beryllium (Be) (P63/mmc, no. 194)
functional: optB88-vdW
cell parameter a: 2.262 Å
lattice parameter c: 3.544 Å
measured: a = 2.28 Å (hcp)

gamma-copper(I) bromide
functional: revPBE+D3
cell parameter a: 5.600 Å
measured: a = 5.691 Å (sphalerite, 298 K)

Na2ZnGe2Se6 (I4/mcm, no. 140)
functional: LAK
cell parameter a: 7.967 Å
lattice parameter c: 19.163 Å
measured: a = 7.757, c = 18.734 Å (293 K, diffraction)

Pb4(BO3)2(SO4) (P21/c, no. 14)
functional: optB88-vdW
cell parameter a: 6.946 Å
b: 16.024 Å
lattice parameter c: 9.661 Å
∠(a, c): 110.36 degrees

C (Fd-3m)
functional: r²SCAN
cell parameter a: 3.559 Å
measured: a = 3.567 Å (diamond, 300 K)

double perovskite barium nickel tungstate
functional: optB88-vdW
cell parameter a: 8.095 Å
measured: a = 8.066 Å (diffraction)

RhGa3 (P42/mnm, no. 136)
functional: PBE+D3
cell parameter a: 6.498 Å
lattice parameter c: 6.536 Å
measured: a = 6.481, c = 6.527 Å (powder XRD)

SmPd2Al3 (P6/mmm, no. 191)
functional: SCAN
cell parameter a: 5.414 Å
lattice parameter c: 4.144 Å
measured: a = 5.397, c = 4.199 Å (single crystal, 20 K, single-crystal neutron diffraction)